Ag2MnGaSe4 (Ama2) was studied in PBEsol, where its calculated E_gap equals 0.0 eV. Within optB88-vdW, FeV2S6 (C2/m) (+1% uniaxial strain parallel to [010]) is found to have a calculated E_gap of 0.0 eV. Within GW (G0W0@HSE06), Li2HgGeS2Se2 (Fmm2) (biaxially strained by -1% in the (001) plane) is found to have a calculated E_gap of 2.8 eV. Within HSE06, Cs2RbKCd4P4 (C2/m) (biaxially strained by -2% in the (010) plane) is found to have a calculated E_gap of 1.0 eV. Within optB88-vdW, AgCd2GaSe4 (Pm) is found to have a calculated E_gap of 0.0 eV. Measurements on AgCd2GaSe4 (phase not stated) find a band gap of 1.74 eV (77 K, approximate value). Mn3Ge (P6_3/mmc) was studied in HISS, where its calculated E_gap equals 0.0 eV. As measured, Mn3Ge (phase not stated) has a band gap of 0 eV (a metal, no gap). Within HSE06+D3(BJ), C3H10Cl2N2O4 (P-1) is found to have a calculated E_gap of 7.6 eV. Ti3Ni3PtSb4 (Cm) was studied in GW (G0W0@r2SCAN), where its calculated E_gap equals 0.8 eV. Within HSE12+SOC, MoWCo4Ni2 (Cmmm) (biaxially strained by -1.2% in the (010) plane) is found to have a calculated E_gap of 0.0 eV. In5N2As2Sb (R3m) was studied in mTASK, where its calculated E_gap equals 0.0 eV. Within HSE06, BaRuCoO6 (P-31m) is found to have a calculated E_gap of 0.0 eV. CdSe (R-3m) (with the lattice vectors of CdTe) was studied in M06-SX, where its calculated E_gap equals 1.5 eV. Experimentally, unstrained CdSe (hexagonal, P63mc) has a band gap of 1.8 eV. ordered HgSe0.6Te0.4 (Imm2) (under 1 GPa pressure) was studied in HSE06, where its calculated E_gap equals 0.0 eV. RbKCl2F12 (R-3) (biaxially strained by +1% in the (11-20) plane) was studied in HSE06, where its calculated E_gap equals 4.7 eV. Sn8S4SeTe3 (C2/m) (-2% uniaxial strain parallel to [001]) was studied in HSE06, where its calculated E_gap equals 0.0 eV. Within vdW-DF3-opt1, PtV2S2Se4 (C2/m) is found to have a calculated E_gap of 0.0 eV. Within HSE06, Cd2SSe (R-3m) (+3% shear strain between [1-100] and [11-20]) is found to have a calculated E_gap of 0.5 eV. Within TASK, Cs2SiF6 (Fm-3m) (with the lattice vectors of Cs2GeF6) is found to have a calculated E_gap of 10.8 eV. Within GW (G0W0@PBEsol), PbMg4SSe4 (R3m) (on the lattice of PbCd4SSe4) is found to have a calculated E_gap of 2.1 eV. Ag3P11 (Cm) (+2% biaxial strain in the (100) plane) was studied in r2SCANh, where its calculated E_gap equals 1.6 eV. ordered GaAs0.5Sb0.5 (Amm2) was studied in HSE06, where its calculated E_gap equals 0.4 eV. Experiment gives GaAs0.5Sb0.5 (alloy, F-43m) a band gap of 0.81 eV. Within SCAN0, Ca2ZnNSb (P2_1/m) (+1% biaxial (100) strain at constant perpendicular cell length) is found to have a calculated E_gap of 1.8 eV. ScTaCoSi2 (C2/m) (under 2 GPa pressure) was studied in r2SCAN, where its calculated E_gap equals 0.0 eV. Zn2HgSe2Te (Cm) was studied in TPSSh, where its calculated E_gap equals 1.1 eV. Within r2SCAN, WRuCu (I4mm) is found to have a calculated E_gap of 0.0 eV. Hf5Cd4Al (P4/mmm) was studied in r2SCAN+SOC, where its calculated E_gap equals 0.0 eV. Within rev-vdW-DF2, PbSrPBr (R3m) is found to have a calculated E_gap of 1.4 eV. Within HSE06, Ni3Pt5Si4 (I-42m) (I-42m order with 75% unlike pairs) is found to have a calculated E_gap of 0.0 eV. Within HSE06, ScRuSn5 (P4/mmm) is found to have a calculated E_gap of 0.0 eV. face-centered cubic Au (-2.4% uniaxial strain parallel to [110]) was studied in HSEsol, where its calculated E_gap equals 0.0 eV. Measurements on unstrained Au (Fm-3m) find a band gap of 0 eV (a metal, no gap). Sr2TeSeV4O16 (C2/m) (under 4.5 GPa pressure) was studied in PBEsol, where its calculated E_gap equals 1.4 eV. Rh6Cu3AlIn2 (C2/m) was studied in HSE06, where its calculated E_gap equals 0.0 eV.